Calculated properties

With LDA, we obtain for Ti$_3$Ru$_4$Al (Pmmm, orthorhombic) (remark: doubtful: it includes the strain energy of another functional's geometry) a formation energy of -0.74 eV per atom.
With LAK, we obtain for Li3VO4 (P2/c) (remark: doubtful: it includes the strain energy of another functional's geometry) a formation energy of -2.56 eV per atom.
Calculations on pyrite-type RhO$_2$ with mBEEF (remark: doubtful: it includes the strain energy of another functional's geometry) yield a formation energy of -0.94 eV per atom. In the lab, RhO2 (P42/mnm) shows a formation enthalpy of -244.9 kJ/mol, or -0.8462 eV/atom (powder, 298.15 K, solid-state EMF cell).
With BEEF-vdW, we obtain for Ta$_2$Ni$_3$PdAu$_2$ (C222, orthorhombic) a formation energy of -0.13 eV per atom.
Calculations on Fe3Pt2Ni5 (P4/mmm) with SevenNet-0 (machine-learned potential) yield a formation energy of 0.04 eV per atom.
With HSE06, we obtain for In$_4$AlN$_5$ (Cm, monoclinic) a formation energy of -0.19 eV per atom.
With r2SCAN+SOC, we obtain for RuPt4Pd3 (I4/mmm) (remark: doubtful: it includes the strain energy of another functional's geometry) a formation energy of 0.00 eV per atom.
Calculations on Ca3Ni2Sn4 (C2/m) with PBEsol yield a formation energy of -0.56 eV per atom.
Calculations on Sc4Au2CuGa (R-3m) with PBEsol yield a formation energy of -0.64 eV per atom.
Calculations on beta-Nb$_2$C (P$\bar{3}$1m, trigonal) with r2SCAN+SOC (remark: doubtful: it includes the strain energy of another functional's geometry) yield a formation energy of -0.61 eV per atom. When Nb2C (hexagonal) is measured, the formation enthalpy is -186.2 kJ/mol (298 K).
With HSE06, we obtain for NbWO4 (I41md) (remark: doubtful: it includes the strain energy of another functional's geometry) a formation energy of -2.21 eV per atom.
Calculations on Al$_2$Te$_3$ (I4$_1$md, tetragonal) with r2SCAN+D4 (remark: doubtful: it includes the strain energy of another functional's geometry) yield a formation energy of -0.51 eV per atom. As measured, Al2Te3 (phase not stated) has a formation enthalpy of -78 kcal/mol (298 K, combustion microbomb calorimetry).